Computed values

| Crystal | Space group | System | Functional | Remark | Result | observed |
|---|---|---|---|---|---|---|
| hcp ruthenium metal | P63/mmc | - | PET-OMAD-S (machine-learned potential) | without LO-TO splitting | top zone-centre optical mode 255 cm^-1 | - |
| Cs2WTlF6 | Fm-3m | - | rev-vdW-DF2 | - | near-Fermi-level density of states (DOS, window half-width ≈ 0.2 eV) 1.623 states/eV per atom | - |
| half-Heusler AuMnSb | - | - | MACE-MPA-0 (machine-learned potential) | not the ground state | atomic volume 22.5 Å3/atom | volume = 21.58 Å³/atom (diffraction) |
| Ag2AuPd | Pmm2 | -1% biaxial strain parallel to (001) | EAM (force field) | - | atomic volume 16.2 Å3/atom | - |
| IrCoV2Si8 | R3m | - | PET-OMat-S (machine-learned potential) | without LO-TO splitting | top zone-centre optical mode 392 cm^-1 | - |
| SnCdSiGeO7 | P1 | +2% biaxial strain parallel to (001) | PBE | - | atomic volume 13.2 Å3/atom | - |
| 2H-tungsten diselenide | - | +2% biaxial strain parallel to (0001) | r2SCAN+rVV10 | - | lowest optical phonon frequency at Γ (imaginary shown as negative) 20.71 cm^-1 | - |
| Hg8PdV3 | P4/mmm | - | PBE | - | formation energy from the elements 0.27 eV per atom | - |
| Cr2Ag6O8BrCl | P4mm | uniaxial ε_[100] = -3%, ε_⊥ = 0 | LDA | - | computed bandgap 0.55 eV | - |
| Ta6O13 | C2/m | +1.6% biaxial strain in the (001) plane | SevenNet-0 (machine-learned potential) | - | E_strain 4.170 meV per atom; ⟨σ_∥⟩ (tension positive) 3.432 GPa | - |
| ThSbTe | P4/nmm | -2% biaxial strain in the (100) plane | PBEsol | - | computed bandgap 0.00 eV | - |
| Si2CGe | Cm | [100] axis strained uniaxially by -2.4% | PBE+D3(BJ) | - | near-Fermi-level density of states (DOS, window half-width ≈ 0.4 eV) 0.145 states/eV per atom | - |
| SnCd4S4Se | R3m | - | LDA | - | near-Fermi-level density of states (DOS, window half-width ≈ 0.2 eV) 0.119 states/eV per atom | - |
| Zr3HfO8 | Pm | - | PBE | - | formation energy from the elements -3.45 eV per atom | - |
| rock-salt calcium selenide | Fm-3m | - | r²SCAN | - | cell length a 5.943 Å; theoretical density 3.767 g/cm^3; mean nearest-neighbour distance 2.971 Å | a = 5.91 Å (host lattice for dilute Eu2+ doping), density = 3.82 g/cm³ |
| Ti2Ta3C5 | C2/m | [010] axis strained uniaxially by -0.75% | PBEsol | - | atomic volume 10.5 Å3/atom | - |